Calculated properties

Q: What does TASK give for a (010)-oriented In2AlAs2Sb surface (space group Cm, #8) (6.5 Å slab)?
A: The E_vac − E_VBM is 5.09 eV.

Task: estimate the HSE result for Zn incorporated on the Mg sublattice (Zn_Mg) (10-fold site) in Mg12Sc (space group I4/mmm, #139) (Zn doping level: 8.33%).
Answer: density of states within about 0.4 eV of the Fermi energy 0.371 states/eV per atom

Task: estimate the HSE result for La4N2O (space group R-3m, #166) (remark: doubtful: it includes the strain energy of another functional's geometry).
Answer: enthalpy of formation -1.64 eV per atom

Task: estimate the GGA-PBEsol result for a neutral vacancy on the Ag sublattice (V_Ag) in Y4Ag (space group I4/m, #87) (Ag-rich environment, 25 atoms per supercell).
Answer: defect formation enthalpy ΔHf 1.36 eV

Task: estimate the HSE result for Fe incorporated on the Cu sublattice (Fe_Cu) (site 3 of 3) in Mg3IrCu2 (space group P-3m1, #164) (site fraction 1/12).
Answer: substitution energy E_sub 0.67 eV

Task: estimate the GGA-PBEsol result for a neutral vacancy on the In sublattice (V_In) (14-fold site) in CaPd6In6 (space group C2/m, #12) (26 atoms per supercell, pure elements as reference).
Answer: defect formation enthalpy ΔHf 1.89 eV

Q: What does r²SCAN give for Al5Sb3Te3 (space group Pmm2, #25)?
A: The length of lattice vector a is 4.301 Å, the cell parameter along the b axis is 12.90 Å and the lattice parameter c is 6.162 Å.

Task: estimate the rVV10 result for Mn incorporated on the Sc sublattice (Mn_Sc) in ScInTe3 (space group Cc, #9) (site fraction 1/6).
Answer: net spin magnetic moment per cell 4.074 μ_B and maximum local spin moment 3.974 μ_B

Q: What does HSE give for a (100)-oriented CrB-type niobium monoboride surface (9.8 Å slab)?
A: The theoretical VBM–CBM gap is 0.00 eV.
When bulk NbB (Cmcm) is measured, the band gap is 0 eV (a metal, no gap).

Task: estimate the GGA-PBEsol result for the (010) surface of InGaAl3As5 (space group Cm) (4.1 Å film).
Answer: surface energy per unit area 0.60 J/m^2

Task: estimate the PET-OMat-S (machine-learned potential) result for V3Ir5 (space group Amm2, #38).
Answer: volume 14.0 A^3/atom

Task: estimate the HSE result for Pd2Ni12Ge7 (space group P-6).
Answer: density of states within about 0.4 eV of the Fermi energy 0.259 states/eV per atom

Q: What does r²SCAN give for the neutral F self-interstitial (F_i) in SrMn2F6 (space group P-31m, #162) (supercell size: 27 atoms)?
A: The net spin magnetic moment per cell is 29 μ_B and the maximum local spin moment is 4.445 μ_B.

Q: What does r2SCAN+D4 give for a neutral In antisite on the Ga site (In_Ga) (site 1 of 3) in In4Ga3PAs6 (space group P1, #1) (supercell size: 28 atoms)?
A: The theoretical largest energy gap near the Fermi level is 0.477 eV and the theoretical highest occupied to lowest unoccupied eigenvalue gap is 0.477 eV.

Q: What does SCAN+rVV10 give for a neutral vacancy on the Au sublattice (V_Au) in Y4AuGaO (space group P2_1/m, #11) (28 atoms per supercell, pure elements as reference) (remark: doubtful: it includes the strain energy of another functional's geometry)?
A: The defect formation enthalpy ΔHf is 3.68 eV.

Task: estimate the SCAN+rVV10 result for As incorporated on the S sublattice (As_S) (site 6 of 8) in HfTi2SnS8 (space group P3m1, #156) (site fraction 1/24).
Answer: theoretical highest occupied to lowest unoccupied eigenvalue gap 0.000 eV

Task: estimate the HSE result for a (010)-oriented SrZnSn2 surface (space group P2_1/m, #11) (11.3 Å slab) (remark: doubtful: it includes the strain energy of another functional's geometry).
Answer: surface energy per unit area 0.58 J/m^2

Task: estimate the DFT-LDA result for the (110) surface of Ir2ZnAl (space group Fm-3m) (10.6 Å film).
Answer: work function Φ 5.31 eV

Q: What does r²SCAN give for a neutral vacancy on the Zn sublattice (V_Zn) in Pt2CuZn (space group R-3m, #166) (supercell size: 36 atoms)?
A: The average nearest-neighbor outward relaxation at the defect site is -0.044 Å and the largest displacement magnitude among host-lattice atoms is 0.096 Å.

Q: What does OFR2 give for K substituting for Sr in Sr2Pd6Ge3 (space group P31m) (1 in 6)?
A: The density of states within about 0.4 eV of the Fermi energy is 0.494 states/eV per atom.

Q: What does rev-vdW-DF2 give for La2Ni2Ga (space group Cmmm, #65)?
A: The density of states within about 0.2 eV of the Fermi energy is 0.716 states/eV per atom.

Task: estimate the PET-OMat-S (machine-learned potential) result for Ni6SnGeSe8 (space group Imm2, #44).
Answer: shear modulus (VRH average) 11.32 GPa, Young's modulus (Voigt–Reuss–Hill average) 32.18 GPa, largest normal-mode wavenumber at the simulation cell's Brillouin-zone center 237.1 1/cm, E_mix (ref. Ni3GeSe4 and Ni3SnSe4, both Amm2) 1.440 meV per atom, Hill-averaged Poisson ratio 0.421 and longitudinal acoustic velocity (polycrystalline average) 3.787 km/s

Task: estimate the r²SCAN result for PtSeTe (space group C2/m).
Answer: density of states within about 0.4 eV of the Fermi energy 0.310 states/eV per atom

Task: estimate the GGA-PBEsol result for a (10-10) thin film of LaRuZn (film thickness ~12 Å, plane indexed on the ordered lattice, Y replacing the outermost La atoms).
Answer: theoretical VBM–CBM gap 0.00 eV